{"formula": "Ti5Rh", "sg": "C2/m", "xc": "r²SCAN", "ρ_calc [g/cm3]": 5.839, "average nearest-neighbour interatomic distance [Å]": 2.678, "a-axis lattice constant [Å]": 10.08, "b [Å]": 3.074, "cell length c [Å]": 6.670, "cell angle beta (conventional cell) [°]": 109.7}
{"formula": "RbBiCl6", "sg": "No. 166", "xc": "HSE", "ρ_calc [g/cm3]": 2.956, "average nearest-neighbour interatomic distance [Å]": 2.664, "a-axis lattice constant [Å]": 7.122, "cell length c [Å]": 19.46, "average Rb-site bond length (12 nearest neighbors) [Å]": 3.992}
{"formula": "Ni2CoAl3", "sg": "No. 123", "xc": "r²SCAN", "ρ_calc [g/cm3]": 6.157, "average nearest-neighbour interatomic distance [Å]": 2.464, "a-axis lattice constant [Å]": 2.821, "cell length c [Å]": 8.721, "average Ni-site bond length (12 nearest neighbors) [Å]": 2.590}
{"formula": "La2Ir4GaGe3", "sg": "No. 115", "xc": "r²SCAN", "ρ_calc [g/cm3]": 11.85, "average nearest-neighbour interatomic distance [Å]": 2.642, "a-axis lattice constant [Å]": 4.263, "cell length c [Å]": 10.29, "average distance from the Ge site to its first coordination shell [Å]": 2.507}
{"formula": "LaCaPS", "sg": "No. 166", "xc": "GGA-PBEsol", "ρ_calc [g/cm3]": 3.824, "average nearest-neighbour interatomic distance [Å]": 2.813, "a-axis lattice constant [Å]": 4.733, "cell length c [Å]": 32.51, "average Ca-site bond length (4 nearest neighbors) [Å]": 2.854}
{"formula": "Ta3Mo2CN4", "sg": "P3m1", "xc": "r²SCAN", "ρ_calc [g/cm3]": 12.59, "average nearest-neighbour interatomic distance [Å]": 2.197, "a-axis lattice constant [Å]": 2.927, "cell length c [Å]": 14.27, "average Mo-site bond length (6 nearest neighbors) [Å]": 2.195}
{"formula": "NaTaO2", "sg": "No. 160", "xc": "GGA-PBEsol", "ρ_calc [g/cm3]": 8.964, "average nearest-neighbour interatomic distance [Å]": 2.184, "a-axis lattice constant [Å]": 2.931, "cell length c [Å]": 17.63, "average Na-site bond length (6 nearest neighbors) [Å]": 2.344}
{"formula": "FeTi2BiO6", "sg": "No. 107", "xc": "r²SCAN", "ρ_calc [g/cm3]": 5.343, "average nearest-neighbour interatomic distance [Å]": 1.920, "a-axis lattice constant [Å]": 3.792, "cell length c [Å]": 19.73, "average Fe-site bond length (5 nearest neighbors) [Å]": 2.069}
{"formula": "AgCl3", "sg": "No. 166", "xc": "r²SCAN", "ρ_calc [g/cm3]": 3.395, "average nearest-neighbour interatomic distance [Å]": 2.410, "a-axis lattice constant [Å]": 4.034, "cell length c [Å]": 22.30, "average distance from the Cl site to its first coordination shell [Å]": 2.556}
{"formula": "AuLi2", "sg": "No. 71", "xc": "GGA-PBEsol", "ρ_calc [g/cm3]": 7.880, "average nearest-neighbour interatomic distance [Å]": 2.652, "a-axis lattice constant [Å]": 2.767, "b [Å]": 3.942, "cell length c [Å]": 8.147, "average Li-site bond length (12 nearest neighbors) [Å]": 2.762}
{"formula": "Ir8Ag", "sg": "No. 139", "xc": "GGA-PBEsol", "ρ_calc [g/cm3]": 21.17, "average nearest-neighbour interatomic distance [Å]": 2.664, "a-axis lattice constant [Å]": 8.191, "cell length c [Å]": 3.848, "average distance from the Ir site to its first coordination shell [Å]": 2.843}
{"formula": "nickel orthotitanate (Ni2TiO4)", "sg": "No. 227", "xc": "r²SCAN", "ρ_calc [g/cm3]": 5.281, "average nearest-neighbour interatomic distance [Å]": 1.905, "a-axis lattice constant [Å]": 8.324, "average Ni-site bond length (6 nearest neighbors) [Å]": 2.057}
{"formula": "Ag2PtCu4Al3", "sg": "P3m1", "xc": "r²SCAN", "ρ_calc [g/cm3]": 7.856, "average nearest-neighbour interatomic distance [Å]": 2.461, "a-axis lattice constant [Å]": 4.224, "cell length c [Å]": 10.20, "average distance from the Ag site to its first coordination shell [Å]": 2.765}
{"formula": "SiH3F", "sg": "P21/c", "xc": "HSE06+D3", "ρ_calc [g/cm3]": 1.220, "average nearest-neighbour interatomic distance [Å]": 1.504, "a-axis lattice constant [Å]": 4.548, "b [Å]": 7.799, "cell length c [Å]": 8.559, "cell angle beta (conventional cell) [°]": 116.0}
{"formula": "Hf2RuPdP2", "sg": "Ama2", "xc": "HSE", "ρ_calc [g/cm3]": 9.976, "average nearest-neighbour interatomic distance [Å]": 2.532, "a-axis lattice constant [Å]": 8.409, "b [Å]": 8.392, "cell length c [Å]": 11.82}
{"formula": "RhRu7", "sg": "No. 225", "xc": "r²SCAN", "ρ_calc [g/cm3]": 12.35, "average nearest-neighbour interatomic distance [Å]": 2.680, "a-axis lattice constant [Å]": 7.582, "average Rh-site bond length (12 nearest neighbors) [Å]": 2.680}
{"formula": "BiInSb2Te6", "sg": "No. 5", "case": "C2 chemical order, 58% hetero-pairs", "xc": "GGA-PBEsol", "ρ_calc [g/cm3]": 7.120, "average nearest-neighbour interatomic distance [Å]": 3.078, "a-axis lattice constant [Å]": 7.836, "b [Å]": 22.54, "cell length c [Å]": 7.483, "cell angle beta (conventional cell) [°]": 109.8}
{"formula": "ytterbium(II) chloride (YbCl2)", "sg": "No. 58", "xc": "HSE", "ρ_calc [g/cm3]": 4.899, "average nearest-neighbour interatomic distance [Å]": 2.715, "a-axis lattice constant [Å]": 6.262, "b [Å]": 6.416, "cell length c [Å]": 4.116, "average Cl-site bond length (3 nearest neighbors) [Å]": 2.718, "experimental value": "YbCl2 (Pbca): density 5.27 g/cm³"}
{"formula": "TiTaMo4", "sg": "F-43m", "xc": "r²SCAN", "ρ_calc [g/cm3]": 10.02, "average nearest-neighbour interatomic distance [Å]": 2.769, "a-axis lattice constant [Å]": 7.406, "average Mo-site bond length (6 nearest neighbors) [Å]": 2.618}
{"formula": "gallium selenide (GaSe)", "sg": "No. 225", "xc": "r²SCAN", "ρ_calc [g/cm3]": 6.032, "average nearest-neighbour interatomic distance [Å]": 2.735, "a-axis lattice constant [Å]": 5.471, "average Ga-site bond length (6 nearest neighbors) [Å]": 2.735, "experimental value": "GaSe (hexagonal, layered): density 5.03 g/cm³"}
{"formula": "Bi4S2SeTe3", "sg": "No. 44", "xc": "r²SCAN", "ρ_calc [g/cm3]": 7.265, "average nearest-neighbour interatomic distance [Å]": 2.921, "a-axis lattice constant [Å]": 4.362, "b [Å]": 6.095, "cell length c [Å]": 23.42, "average distance from the Bi site to its first coordination shell [Å]": 3.090}
{"formula": "Fe3Al2Ga", "sg": "No. 164", "xc": "GGA-PBEsol", "ρ_calc [g/cm3]": 6.976, "average nearest-neighbour interatomic distance [Å]": 2.456, "a-axis lattice constant [Å]": 4.030, "cell length c [Å]": 4.930, "average Ga-site bond length (8 nearest neighbors) [Å]": 2.459}
{"formula": "rosiaite-type nickel antimonate", "sg": "No. 162", "xc": "GGA-PBEsol", "ρ_calc [g/cm3]": 6.492, "average nearest-neighbour interatomic distance [Å]": 2.018, "a-axis lattice constant [Å]": 5.184, "cell length c [Å]": 4.376, "average Ni-site bond length (6 nearest neighbors) [Å]": 2.111, "experimental value": "a = 5.076, c = 4.533 Å (powder XRD)"}
{"formula": "Pd2Ni", "sg": "I4/mmm", "case": "spins alternating (110) planes", "xc": "GGA-PBEsol", "ρ_calc [g/cm3]": 11.34, "average nearest-neighbour interatomic distance [Å]": 2.562}